At the r2SCAN meta-GGA level, Ga2Al2PAs3 in Fmm2 (+1.5% biaxial strain in the (001) plane) shows a computed electronic band gap of 1.5 eV.
At the GGA-PBEsol level, ordered In0.25Ga0.75As0.75P0.25 in Pm (remark: without LO-TO splitting) shows a highest Γ-point phonon frequency of 355 1/cm.
According to r²SCAN+SOC, Ag2CdSSiTe3 in Cm (remark: doubtful) has a hole effective mass (harmonic mean over directions) of 0.484 m₀.
According to r2SCAN meta-GGA, CInTi2 MAX phase (+2.4% (10-10) biaxial strain) has a bulk resistivity at room temperature of 14 uOhm cm. Measurements on unstrained CInTi2 (P63/mmc) find a resistivity of 20 μΩ cm (polycrystal, 295 K).
At the vdW-DF-C09 level, TaAg2 in Cmcm shows a N(E) within ~0.2 eV of E_F of 0.649 states/eV per atom.
At the optPBE-vdW level, Au4PdSn3 in Pmm2 shows a formation enthalpy of -0.1 eV atom⁻¹.
According to PBEsol+DMFT, MnOZr3 in Pm-3m has a largest screened d-shell local moment in the paramagnetic phase of 3.592 μB and a max. instantaneous d moment of 3.745 μB.
At the GGA-PBEsol level, Al2B2GaN5 in R3m shows a static relative permittivity of 11.
According to HSE06 hybrid DFT, HfNi2Si2 in I4/mmm (-1% uniaxial strain along [001]) has a N(E) within ~0.2 eV of E_F of 0.332 states/eV per atom, an energy difference ΔE with respect to the unstrained lattice of 0.618 meV per atom and a uniaxial stress σ (positive in tension) of -1.635 GPa.
According to PET-OMat-S (machine-learned potential), BaIrP2Rh in I-4m2 (remark: without LO-TO splitting) has a highest Γ-point phonon frequency of 371 1/cm.
According to GW (G0W0@r²SCAN), Na4Be4AsP3 in I4mm has a computed direct band gap of 2.600 eV.
At the GGA-PBEsol level, ordered Ir2Ge0.5Si0.5 in P4/mmm (keeping the Ni4GeSi lattice) shows a N(E) within ~0.2 eV of E_F of 0.592 states/eV per atom.